trigonal ZnRhF$_{6}$ (zinc rhodium fluoride) (P$\bar{3}$) was studied in DFT (r2SCAN), where its volume per atom equals 12.0 A^3/atom. anatase titania (I4$_{1}$/amd) was studied in MS1, where its volume per atom equals 11.6 A^3/atom. When it is measured, the volume is 12.01 Å³/atom (diffraction). Within DFT (PBEsol), Pd10InHgSe2 (I4/mmm) (-1% biaxial strain in the (001) plane) is found to have a volume per atom of 16.0 A^3/atom. Within DFT (r2SCAN), Ba2CdTe3 (Pnma) is found to have a volume per atom of 38.3 A^3/atom. Experiment gives it a volume of 37.20 Å³/atom (293 K, diffraction). Within SG4, Pt3O4 (Pm-3n) (-0.5% uniaxial strain along [001]) is found to have a volume per atom of 12.4 A^3/atom. hexagonal V$_{4}$AuAlSi$_{2}$ (vanadium gold aluminum silicide) (P$\bar{6}$m2) was studied in DFT (r2SCAN), where its volume per atom equals 15.3 A^3/atom. rhombohedral NiCdF$_{6}$ (nickel cadmium fluoride) (R$\bar{3}$) (+1% strain applied along the [0001] axis) was studied in DFT (r2SCAN), where its volume per atom equals 12.2 A^3/atom. orthorhombic BaPdS$_{2}$ (barium palladium sulfide) (Cmcm) was studied in DFT (PBEsol), where its volume per atom equals 24.7 A^3/atom. L12 Pd$_{3}$Sn (under biaxial strain of -1% in the (001) plane) was studied in LAK, where its volume per atom equals 17.2 A^3/atom. Measurements on unstrained Pd3Sn (Pm-3m) find a volume of 15.71 Å³/atom (diffraction). Within DFT (r2SCAN), cubic Rh-Ag compound Rh$_{7}$Ag (Fm$\bar{3}$m) (under biaxial strain of +2.4% in the (001) plane) is found to have a volume per atom of 14.4 A^3/atom. cubic neptunium monoselenide (Fm$\bar{3}$m) was studied in PET-OMat-S (machine-learned potential), where its volume per atom equals 24.5 A^3/atom. triclinic Zr$_{2}$Ti$_{2}$Fe$_{2}$As$_{3}$ (zirconium titanium iron arsenide) (P1) was studied in SevenNet-l3i5 (machine-learned potential), where its volume per atom equals 15.8 A^3/atom.